DFT results

Task: estimate the r²SCAN+D3(BJ)-ATM+SOC result for an In-on-Ga substitution (InGa) (site 5 of 7) in Ga7P3As3Sb in R3m (1/21 substitution) (remark: doubtful: it includes the strain energy of another functional's geometry).
Answer: substitutional energy 0.2 eV

Task: estimate the HSE06+D3 result for YTeBr in Pmmn.
Answer: calculated energy band gap 2.1 eV

Q: What does r²SCAN-L give for a neutral S vacancy (site 4 of 7) in Hf3TaS7Se in P3m1 (36-atom cell, from the pure elements) (remark: doubtful: it includes the strain energy of another functional's geometry)?
A: The E_f is 2.7 eV.

Task: estimate the GGA-PBEsol result for a vanadium-on-Al substitution (next to 6 Al and 6 Co) in Co2Al5 in P63/mmc (1/20 substitution).
Answer: density of electronic states g(E) within roughly 0.4 eV on either side of the Fermi level 0.357 states/eV per atom

Q: What does HSE12 give for an Al-on-C substitution (AlC) in cesium trifluoromethoxide (CsCOF3) in P21/c (12.5% Al doping) (remark: doubtful)?
A: The calculated max. energy gap near EF is 4.075 eV.

Task: estimate the MACE-MPA-0 (machine-learned potential) result for Zr2IrCo in Cmcm.
Answer: K0 143 GPa

Q: What does HSEsol give for a Cr-on-vanadium substitution (Cr(V)) in MgV2P2O10 in C2/m (1/6 substitution) (remark: doubtful)?
A: The calculated max. energy gap near EF is 2.432 eV.

Task: estimate the GGA-PBEsol result for a HoAu2(100) slab in I4/mmm (3.7 Å thick film).
Answer: spin polarization near EF -76.50 % and largest local magnetic moment (spin contribution) 3.482 Bohr magnetons

Task: estimate the DSH result for a Bi-on-Mo substitution (BiMo) in molybdenum trioxide-II (25% Bi doping).
Answer: calculated max. energy gap near EF 3.493 eV, calculated highest occupied to lowest unoccupied eigenvalue gap 3.493 eV and total magnetization of the cell 1 Bohr magnetons
Experiment gives undoped MoO3 (orthorhombic alpha-MoO3, Pnma) a band gap of 3.2 eV.

Q: What does r²SCAN+rVV10 give for H substituting for O (site 2 of 2) in a sheet of MoO2Cl2 (1 in 8)?
A: The EA is 5.8 eV.

Task: estimate the SCAN+rVV10 result for MgGaAlS3Te in P1.
Answer: ΔEf -1.1 eV/atom

Task: estimate the HSE06 result for an InAlSb2(100) slab in P-4m2 (11.2 Å thick film).
Answer: EA 3.9 eV

Task: estimate the SevenNet-0 (machine-learned potential) result for PtPdNi2 in R3m.
Answer: ΔEf 0.0 eV/atom

Q: What does r²SCAN give for neutral antisite Co on the Ag sublattice (CoAg) in Co2AgAl2 in R3m (35-atom simulation cell)?
A: The density of electronic states g(E) within roughly 0.4 eV on either side of the Fermi level is 0.516 states/eV per atom, the spin polarization near EF is -34.93 %, the total magnetization of the cell is 22.57 Bohr magnetons and the largest local magnetic moment (spin contribution) is 1.884 Bohr magnetons.

Task: estimate the BEEF-vdW result for an Y4SeS2(11-20) slab in R-3m (7.7 Å thick film).
Answer: density of electronic states g(E) within roughly 0.2 eV on either side of the Fermi level 0.766 states/eV per atom

Q: What does HSE06 give for the (010) surface of Ba2PtPd in P21/m (4.6 Å film) (remark: doubtful: it includes the strain energy of another functional's geometry)?
A: The γ_surf is 0.4 J m⁻².

Q: What does HSE06 give for Ti6Sn2O in Fm-3m?
A: The density of electronic states g(E) within roughly 0.2 eV on either side of the Fermi level is 1.052 states/eV per atom.

Task: estimate the r²SCAN result for a C-on-N substitution (CN) (next to 2 Al, 1 Ga and 3 Sc) in Sc2Ga3AlN6 in C2/m (1/18 substitution).
Answer: lattice parameter along the a axis 10.07 Å, length of lattice vector b 3.072 Å, cell length c 8.516 Å, average distance from the dopant site to its 6 nearest neighbors 2.168 Å and volume change per atom 0.835 %

Q: What does HSE06 give for Te substituting for Se (site 2 of 4) in Li2ZnSnSe4 in Pc (1 in 16)?
A: The substitutional energy is 0.6 eV.

Task: estimate the r²SCAN+rVV10 result for a Ni2AuCu8(001) slab in C2/m (11.0 Å thick film).
Answer: work function 4.5 eV

Task: estimate the r²SCAN result for the (100) surface of Pd7InSb2 in I4/mmm (8.0 Å film).
Answer: γ_surf 1.1 J m⁻²

Q: What does HISS give for Mg substituting for Nb in Nb2GaC MAX phase in P63/mmc (1 in 16)?
A: The density of electronic states g(E) within roughly 0.4 eV on either side of the Fermi level is 0.283 states/eV per atom.

Q: What does GGA-PBEsol give for a P-on-C substitution (PC) in Hf2Nb2CN2 in C2 (1/5 substitution) (remark: doubtful: it relaxed to a cell whose proportions differ from the given one's by over 8%)?
A: The density of electronic states g(E) within roughly 0.4 eV on either side of the Fermi level is 0.429 states/eV per atom.

Q: What does MS-PBEl give for a La-on-Sc substitution (LaSc) in hexagonal delafossite ScCuO2 (1/8 substitution) (remark: doubtful: it includes the strain energy of another functional's geometry)?
A: The substitutional energy is 1.3 eV.